NiTaTi$_2$ (space group P4/mmm, No. 123) was studied in MS1, where its density of states within about 0.2 eV of the Fermi level equals 0.802 states/eV per atom and its mean Fermi velocity equals 2.683 10⁵ m/s.
Within PBEsol, V2Au2Al3Ga (space group Fmmm) is found to have a density of states within about 0.2 eV of the Fermi level of 0.630 states/eV per atom.
Ti2ZnN (space group R-3m) was studied in r2SCAN, where its density of states within about 0.2 eV of the Fermi level equals 0.599 states/eV per atom and its mean Fermi velocity equals 3.123 10⁵ m/s.
Within LDA, ZnCu$_2$Si$_2$ (space group C2/m, No. 12) ((001) plane strained biaxially by +2%, remaining dimensions unchanged) is found to have a density of states within about 0.2 eV of the Fermi level of 0.315 states/eV per atom.
Within HSE06, ZnSnPbTe$_3$ (space group I4mm, No. 107) is found to have a density of states within about 0.2 eV of the Fermi level of 0.124 states/eV per atom.
Within PBEsol+D3(BJ), SeS$_2$ (space group P6$_3$/mmc, No. 194) (remark: doubtful: it relaxed to a cell whose proportions differ from the given one's by over 8%) is found to have a density of states within about 0.2 eV of the Fermi level of 0.472 states/eV per atom and an energy relative to the R-3m structure of 238.8 meV/atom.
Mn$_2$CaP$_2$ (space group P$\bar{3}$m1, No. 164) was studied in PBEsol, where its density of states within about 0.2 eV of the Fermi level equals 0.662 states/eV per atom, its spin polarisation near the Fermi level equals 14.24 %, its largest spin moment on one atom equals 1.735 μB, its magnetocrystalline anisotropy (positive for an easy axis) equals -0.083 meV/atom, its magnetocrystalline anisotropy per volume (positive for an easy axis) equals -0.828 MJ/m³ and its orbital moment of the most magnetic element equals 0.009 μB.
Within r2SCAN, InAgSTe (space group R3m, No. 160) is found to have a density of states within about 0.2 eV of the Fermi level of 0.285 states/eV per atom, a shear modulus (Hill average) of 8.65 GPa, a Young's modulus (Hill average) of 24.50 GPa, an elastic constant C11 of 60.80 GPa, an elastic constant C12 of 46.17 GPa and an elastic constant C13 of 37.88 GPa.
Within WC, In$_3$Pd$_2$RhY$_2$La (space group Amm2, No. 38) is found to have a density of states within about 0.2 eV of the Fermi level of 0.732 states/eV per atom.
Within optB88-vdW, ZrSb (space group P2$_1$3, No. 198) is found to have a density of states within about 0.2 eV of the Fermi level of 0.418 states/eV per atom.
Within rev-vdW-DF2, MnN$_2$Se$_2$ (space group P$\bar{3}$m1, No. 164) ((0001) plane strained biaxially by +3%, remaining dimensions unchanged) is found to have a density of states within about 0.2 eV of the Fermi level of 0.242 states/eV per atom, a spin polarisation near the Fermi level of -48.70 %, a largest spin moment on one atom of 2.910 μB, an energy relative to the unstrained cell of 4.844 meV/atom and a mean in-plane stress, positive in tension of 1.307 GPa.
Within PBEsol, HfCrF$_6$ (space group R$\bar{3}$, No. 148) is found to have a density of states within about 0.2 eV of the Fermi level of 0.528 states/eV per atom, a spin polarisation near the Fermi level of 100 % and a largest spin moment on one atom of 3.415 μB.
Co$_3$CrS$_6$ (space group R$\bar{3}$, No. 148) was studied in N12, where its density of states within about 0.2 eV of the Fermi level equals 0.445 states/eV per atom, its spin polarisation near the Fermi level equals -39.02 % and its largest spin moment on one atom equals 0.878 μB.
Within AM05, NiRuMoW (space group Pmm2, No. 25) is found to have a density of states within about 0.2 eV of the Fermi level of 0.941 states/eV per atom and a mean Fermi velocity of 3.480 10⁵ m/s.
Within r2SCAN, Al$_5$NiRu$_4$ (space group C2/m, No. 12) (under uniaxial strain of -1.5% in the [010] direction) is found to have a density of states within about 0.2 eV of the Fermi level of 0.436 states/eV per atom, an energy relative to the unstrained cell of 2.925 meV/atom and a uniaxial stress, positive in tension of -4.813 GPa.
GaCo$_4$Sc$_5$ (space group P4/mmm, No. 123) was studied in PBEsol, where its density of states within about 0.2 eV of the Fermi level equals 0.510 states/eV per atom, its spin polarisation near the Fermi level equals 15.20 % and its largest spin moment on one atom equals 0.378 μB.
Ni$_3$CoPtFe$_5$ (space group P4mm, No. 99) (biaxial ε$_∥$ = +1.6%, (001) plane) was studied in PBEsol+SOC, where its density of states within about 0.2 eV of the Fermi level equals 0.904 states/eV per atom, its largest spin moment on one atom equals 2.691 μB and its largest orbital moment on one atom, in size equals 0.087 μB.
Within optB88-vdW, L12 TiPt3 (space group Pm-3m) (remark: doubtful) is found to have a density of states within about 0.2 eV of the Fermi level of 0.543 states/eV per atom.
Hf$_4$C$_2$AsSe (space group P$\bar{6}$m2, No. 187) (biaxial ε$_∥$ = -2.25%, (0001) plane) was studied in v2-sregTM, where its density of states within about 0.2 eV of the Fermi level equals 0.285 states/eV per atom.
In$_5$CdLa (space group P4/mmm, No. 123) was studied in BEEF-vdW (remark: doubtful), where its density of states within about 0.2 eV of the Fermi level equals 0.439 states/eV per atom.
Pt$_5$ScAs (space group P4/mmm, No. 123) was studied in WC, where its density of states within about 0.2 eV of the Fermi level equals 0.231 states/eV per atom.
CsCl-type AuTi was studied in HSE06, where its density of states within about 0.2 eV of the Fermi level equals 0.454 states/eV per atom, its spin polarisation near the Fermi level equals 7.28 % and its largest spin moment on one atom equals 1.007 μB. Experiment gives AuTi (orthorhombic Pmma) an ordered moment of 0.15 μB (for Ti, neutron diffraction).
Within SCAN, PdPtSi$_2$ (space group P2$_1$/m, No. 11) (biaxial ε$_∥$ = +3.6%, (010) plane) is found to have a density of states within about 0.2 eV of the Fermi level of 0.268 states/eV per atom.
Al$_3$As$_2$Sb (space group P$\bar{3}$m1, No. 164) was studied in OFR2, where its density of states within about 0.2 eV of the Fermi level equals 0.316 states/eV per atom.